Calculated properties

compound, space group, system, functional, remark, result, experiment
CdBa3O4, "Pm-3m, cubic", -, r2SCAN, doubtful: it includes the strain energy of another functional's geometry, excess enthalpy over a mechanical mixture of Fm-3m CdO and Fm-3m BaO 132.9 meV/atom, -
tetragonal CsAuI3 perovskite, I4/mmm, -, PET-OMAD-S+D3(BJ) (machine-learned potential), -, mean atomic volume 36 Å³/atom, "volume = 41.49 Å³/atom (297 K, diffraction)"
breithauptite (NiSb), P63/mmc, at 15 GPa, PBE, doubtful, ⟨vF⟩ 7.039 10⁵ m/s, -
rock-salt BaSe, -, -, TASK, -, hole conductivity effective mass (directional harmonic mean) 0.566 m0, -